Simulation summary

Task: estimate the r2SCAN+rVV10 result for triclinic C22H32N2O5 [P1, no. 1].
Answer: second-order elastic constant C45 1.5 GPa, second-order elastic constant C46 0.1 GPa and second-order elastic constant C56 0.1 GPa

Q: What does r2SCAN+U give for orthorhombic CoReO4 [Cmmm, no. 65]?
A: The second-order elastic constant C44 is 75.3 GPa, the second-order elastic constant C55 is 115 GPa and the second-order elastic constant C66 is 36.5 GPa.

Q: What does r2SCAN+rVV10 give for tetragonal Bi2Te [I4_1/amd, no. 141]?
A: The second-order elastic constant C11 is 61.5 GPa, the second-order elastic constant C12 is 33.2 GPa, the second-order elastic constant C13 is 42.6 GPa, the second-order elastic constant C33 is 105 GPa, the second-order elastic constant C44 is 25.9 GPa and the second-order elastic constant C66 is 23.0 GPa.

Task: estimate the r2SCAN+rVV10 result for orthorhombic TiO(IO3)2 [Cmc2_1, no. 36].
Answer: second-order elastic constant C11 93.9 GPa, second-order elastic constant C12 16.3 GPa, second-order elastic constant C13 15.1 GPa, second-order elastic constant C22 66.3 GPa, second-order elastic constant C23 3.6 GPa and second-order elastic constant C33 154 GPa

Task: estimate the r2SCAN+rVV10 result for monoclinic Y3CuTe2 [C2/m, no. 12].
Answer: second-order elastic constant C46 18.1 GPa

Task: estimate the DFT (r2SCAN) result for Ca3Ga3TaSi2O14 [P321].
Answer: second-order elastic constant C11 160 GPa, second-order elastic constant C12 77.6 GPa, second-order elastic constant C13 80.4 GPa, second-order elastic constant C33 230 GPa, second-order elastic constant C44 33.0 GPa and second-order elastic constant C14 -0.6 GPa
As measured, it has a C11 of 156.4 GPa (296 K, at constant electric field), a C12 of 83.15 GPa (4.2 K, ultrasonic pulse-echo), a C13 of 77.6 GPa (296 K, at constant electric field), a C33 of 218.3 GPa (4.2 K, ultrasonic pulse-echo) and a C44 of 39.02 GPa (4.2 K, ultrasonic pulse-echo).

Task: estimate the r2SCAN+rVV10 result for C28H28CoN2O12 [P-1].
Answer: second-order elastic constant C24 -11.5 GPa, second-order elastic constant C25 -5.9 GPa, second-order elastic constant C26 4.8 GPa, second-order elastic constant C34 -18.6 GPa, second-order elastic constant C35 -7.2 GPa and second-order elastic constant C36 6.5 GPa

Task: estimate the r2SCAN+rVV10 result for monoclinic Y4GeSbSe2 [P2/m, no. 10].
Answer: second-order elastic constant C46 18.9 GPa